Computed values

wurtzite magnesium telluride | PET-OMAD-S (machine-learned potential) | incompressibility: 36 GPa
L12 titanium trialuminide in No. 221 | GGA-PBEsol | incompressibility: 112 GPa; vs experimental value: TiAl3 (I4/mmm): bulk modulus 97 GPa (ultrasonic pulse echo)
In5AlP6 in No. 6 | SevenNet-0 (machine-learned potential) | incompressibility: 59 GPa
In2GaSe3 in C2/m | PET-OMat-S+D3(BJ) (machine-learned potential) | incompressibility: 26 GPa
ordered HfS0.5Se1.5 in No. 164, P-3m1 atomic arrangement with 25% mixed pairs | PBE+D3(BJ) | incompressibility: 39 GPa
In2Ga2AlP5 in No. 160 | GFN1-xTB (tight binding) | incompressibility: 70 GPa
ZrTaSi2 in No. 25 | PET-MAD-S 1.6 (machine-learned potential) (remark: doubtful: it relaxed to a cell whose proportions differ from the given one's by over 8%) | incompressibility: 135 GPa
Janus SnSSe | DFT-LDA | incompressibility: 44 GPa